Simulation summary

crystal & space group & system & functional & remark & result & experimental value \\
\hline
lithium gallium aluminum oxide Li$_{2}$GaAlO$_{4}$ & C2/m & - & PET-OMat-S (machine-learned potential) & - & shear modulus (Hill average) 79.66 GPa; Young's modulus (Hill average) 200.0 GPa; Poisson's ratio (Hill average) 0.255; longitudinal speed of sound in a polycrystal 7.636 km/s; transverse speed of sound in a polycrystal 4.378 km/s; elastic Debye temperature 703.5 K & - \\
magnesium vanadium chromium oxide MgVCrO$_{4}$ & Imma & - & PET-OMat-S (machine-learned potential) & - & shear modulus (Hill average) 63.13 GPa; Young's modulus (Hill average) 167.5 GPa & - \\
gallium aluminum sulfide Ga$_{3}$AlS$_{6}$ & R3 & - & MACE-MPA-0 (machine-learned potential) & - & shear modulus (Hill average) 23.28 GPa; Young's modulus (Hill average) 64.18 GPa; elastic constant C11 141.1 GPa; elastic constant C12 85.22 GPa; elastic constant C13 49.05 GPa; elastic constant C33 146.8 GPa & - \\
Pb3ZrTi2O9 & Cmm2 & - & MACE-MPA-0 (machine-learned potential) & - & shear modulus (Hill average) 33.11 GPa; Young's modulus (Hill average) 85.45 GPa & - \\
hexagonal tungstia & P6/mmm & - & DFT (PBEsol) & - & shear modulus (Hill average) 116.3 GPa; Young's modulus (Hill average) 288.6 GPa; energy relative to the P4/nmm structure 17.18 meV/atom; Poisson's ratio (Hill average) 0.241; longitudinal speed of sound in a polycrystal 7.306 km/s & - \\
MnFe$_{2}$Ni$_{3}$ intermetallic & P4/mmm & - & MEAM (force field) & - & shear modulus (Hill average) 67.99 GPa; Young's modulus (Hill average) 180.3 GPa; elastic constant C11 315.6 GPa; elastic constant C12 84.12 GPa; elastic constant C13 114.8 GPa; elastic constant C33 296.0 GPa & - \\
C2 Mo1 Re1 Se2 & P2/m & - & SevenNet-0 (machine-learned potential) & doubtful: it relaxed to a cell whose proportions differ from the given one's by over 8% & shear modulus (Hill average) 34.35 GPa; Young's modulus (Hill average) 95.89 GPa & - \\
platinum palladium nickel germanide PtPd$_{2}$NiGe$_{4}$ & Pm & - & PET-OMat-S (machine-learned potential) & - & shear modulus (Hill average) 43.97 GPa; Young's modulus (Hill average) 118.1 GPa & - \\
hexagonal zinc monosulfide & - & - & PBEsol+D3(BJ) & - & shear modulus (Hill average) 29.58 GPa; Young's modulus (Hill average) 80.05 GPa; elastic constant C11 126.8 GPa; elastic constant C12 72.89 GPa; elastic constant C13 64.08 GPa & shear modulus 33.3 GPa (single crystal), Young's modulus 87.3 GPa (single crystal), C11 122 GPa (single crystal, ultrasonic), C12 66.3 GPa, C13 50.9 GPa \\
W$_{6}$Mo intermetallic & Fmmm & - & PET-OMat-S (machine-learned potential) & - & shear modulus (Hill average) 138.5 GPa; Young's modulus (Hill average) 357.9 GPa; Poisson's ratio (Hill average) 0.292; longitudinal speed of sound in a polycrystal 5.168 km/s; transverse speed of sound in a polycrystal 2.801 km/s; elastic Debye temperature 368.4 K & - \\
lead cadmium selenide PbCd$_{2}$Se$_{3}$ & P$\bar{3}$m1 & - & DFT (PBE) & - & shear modulus (Hill average) 24.61 GPa; Young's modulus (Hill average) 64.30 GPa; elastic constant C11 86.60 GPa; elastic constant C12 39.16 GPa; elastic constant C13 40.55 GPa; elastic constant C33 85.09 GPa & - \\
S1 Se1 Zr1 & P$\bar{3}$m1 & - & DFT-LDA & - & shear modulus (Hill average) 27.72 GPa; Young's modulus (Hill average) 67.45 GPa; elastic constant C11 128.8 GPa; elastic constant C12 24.61 GPa; elastic constant C13 10.82 GPa; elastic constant C33 49.01 GPa & - \\
GeSi2C3 & P63mc & on the lattice of SnSi2C3 & r2SCAN meta-GGA & - & shear modulus (Hill average) 159.2 GPa; Young's modulus (Hill average) 338.7 GPa; elastic constant C11 362.0 GPa; elastic constant C12 32.90 GPa; elastic constant C13 -0.46 GPa & - \\
hafnium titanium niobium nitride Hf$_{2}$TiNb$_{2}$N$_{5}$ & R3m & - & PET-OMat-S (machine-learned potential) & - & shear modulus (Hill average) 120.5 GPa; Young's modulus (Hill average) 313.5 GPa; elastic constant C11 405.2 GPa; elastic constant C12 166.2 GPa; elastic constant C13 210.8 GPa; elastic constant C33 370.7 GPa & - \\
Ba1 Hf1 O6 Sr1 Ti1 & P4$_{2}$/mmc & - & DFT (PBEsol) & - & shear modulus (Hill average) 109.7 GPa; Young's modulus (Hill average) 272.5 GPa; elastic constant C11 321.3 GPa; elastic constant C12 116.8 GPa; elastic constant C13 91.67 GPa & - \\
KSrNbTaO6 & F-43m & - & MACE-MPA-0 (machine-learned potential) & - & shear modulus (Hill average) 89.79 GPa; Young's modulus (Hill average) 228.6 GPa; elastic constant C11 339.7 GPa; elastic constant C12 81.97 GPa; elastic constant C44 70.27 GPa; Poisson's ratio (Hill average) 0.273 & - \\
Ge1 Si1 & P$\bar{3}$m1 & - & PET-MAD-S 1.6 (machine-learned potential) & - & shear modulus (Hill average) 49.93 GPa; Young's modulus (Hill average) 123.2 GPa; elastic constant C11 148.6 GPa; elastic constant C12 49.79 GPa; elastic constant C13 30.29 GPa; elastic constant C33 174.6 GPa & - \\
CsKMgSe2 & P-4m2 & - & PET-OMAD-S (machine-learned potential) & - & shear modulus (Hill average) 9.91 GPa; Young's modulus (Hill average) 26.44 GPa; elastic constant C11 37.83 GPa; elastic constant C12 21.68 GPa; elastic constant C13 17.97 GPa; elastic constant C33 48.28 GPa & - \\
HfZrRuN3 & P21/m & - & PET-OMat-S (machine-learned potential) & - & shear modulus (Hill average) 115.5 GPa; Young's modulus (Hill average) 297.2 GPa; Poisson's ratio (Hill average) 0.287; longitudinal speed of sound in a polycrystal 6.236 km/s; transverse speed of sound in a polycrystal 3.409 km/s; elastic Debye temperature 501.5 K & - \\
Al1 Ga1 Lu1 O6 Sc1 & Cm & - & MACE-MPA-0 (machine-learned potential) & - & shear modulus (Hill average) 68.46 GPa; Young's modulus (Hill average) 172.9 GPa & - \\
cadmium germanium nitride & R3m & - & PET-OMAD-S (machine-learned potential) & - & shear modulus (Hill average) 48.10 GPa; Young's modulus (Hill average) 128.2 GPa; elastic constant C11 176.2 GPa; elastic constant C12 79.57 GPa; elastic constant C13 92.00 GPa; elastic constant C33 306.8 GPa & - \\
In2AlAs3 & P3m1 & - & DFT-LDA & - & shear modulus (Hill average) 32.03 GPa; Young's modulus (Hill average) 82.32 GPa; elastic constant C11 112.4 GPa; elastic constant C12 42.28 GPa; elastic constant C13 35.71 GPa & - \\
As1 Ga4 P1 Sb2 & P3m1 & - & PET-MAD-S 1.6 (machine-learned potential) & - & shear modulus (Hill average) 35.61 GPa; Young's modulus (Hill average) 88.74 GPa; elastic constant C11 107.3 GPa; elastic constant C12 37.13 GPa; elastic constant C13 25.64 GPa; elastic constant C33 133.5 GPa & - \\
molybdenum hafnium carbide MoHf$_{2}$C$_{3}$ & P6$_{3}$mc & - & PET-OMat-S (machine-learned potential) & - & shear modulus (Hill average) 40.67 GPa; Young's modulus (Hill average) 112.8 GPa; elastic constant C11 238.3 GPa; elastic constant C12 175.5 GPa; elastic constant C13 137.7 GPa; elastic constant C33 169.3 GPa & - \\